{"compound": "gamma-Ge3N4", "experiment": "density = 6.57 g/cm³ (γ, spinel), a = 8.213 Å (powder, X-ray diffraction)", "method": "PBE", "mass per unit volume [g/cm³]": 6.337, "mean NN distance [angstrom]": 1.945, "lattice constant a [angstrom]": 8.312, "mean first-shell distance ⟨R⟩ for the Ge site [angstrom]": 1.988}
{"compound": "C1 N1 Ti2", "space_group": "R-3m, rhombohedral", "method": "r2SCAN", "mass per unit volume [g/cm³]": 5.139, "mean NN distance [angstrom]": 2.139}
{"compound": "Ba3ZrNbSnO9", "space_group": "Amm2", "method": "PBE", "mass per unit volume [g/cm³]": 6.472, "mean NN distance [angstrom]": 2.246, "lattice constant a [angstrom]": 4.191, "lattice constant b [angstrom]": 5.924, "unit cell dimension c [angstrom]": 17.75, "average of the 6 shortest interatomic distances from the Nb site [angstrom]": 2.070}
{"compound": "LuIn3", "space_group": "Pm-3m", "system": "-1.2% biaxial strain in the (001) plane", "method": "PBEsol", "mass per unit volume [g/cm³]": 9.533, "mean NN distance [angstrom]": 3.151, "min. Lu–1NN distance [angstrom]": 3.151, "longest center-to-vertex distance in the Lu coordination polyhedron [angstrom]": 3.187, "(001) out-of-plane strain [%]": 1.015}